SevenNet-0 (machine-learned potential) run on GdY₂Fe₉ [#160] finished: volume = 15.2 Å³/atom
CHGNet 0.3.0 (machine-learned potential) run on CuTlSe₂ [#122] finished: volume = 26.3 Å³/atom [observed: volume = 24.81 Å³/atom (diffraction)]
PBE run on ordered PbSe₀.₅S₀.₅ [#123] finished: volume = 28.6 Å³/atom
PBE+D3(BJ) run on Bi₂Te₂S [#160] finished: volume = 30.5 Å³/atom [observed: Bi2Te2S (R-3m): volume = 32.29 Å³/atom (diffraction)]
PET-MAD-S 1.6 (machine-learned potential) run on In2S3 [R-3c] finished: volume = 22.2 Å³/atom [observed: volume = 21.83 Å³/atom (diffraction)]
GFN1-xTB (tight binding) run on NbW₃S₃Se₄Te [#8] finished: volume = 17.9 Å³/atom
r2SCAN run on CaAs₂O₆ [#162] finished: volume = 11.5 Å³/atom
LDA run on ordered TiSe₀.₅STe₀.₅ [#156] finished: volume = 20.7 Å³/atom
PBE run on Pb₂ZrNbO₆ [#83] finished: volume = 14.2 Å³/atom
r2SCAN run on Al₂InB₃Sb₆ [#8] finished: volume = 24.5 Å³/atom
PET-OMat-S (machine-learned potential) run on ordered Zr₀.₅Hf₀.₅O₂ [#119] finished: volume = 14.4 Å³/atom
PBEsol run on Cs₂AgAuO₂ [#69] finished: volume = 26.2 Å³/atom
PBE run on Pt₃Se₂Te₄ [#8] finished: volume = 24.7 Å³/atom
PBE run on SiC₃ [#115] finished: volume = 8.1 Å³/atom
PET-OMat-S (machine-learned potential) run on Y2ScAl3N6 [Pmmm] finished: volume = 11.5 Å³/atom
optB88-vdW run on cubic rubidium sulfide finished: volume = 38.8 Å³/atom [observed: volume = 37.31 Å³/atom (diffraction)]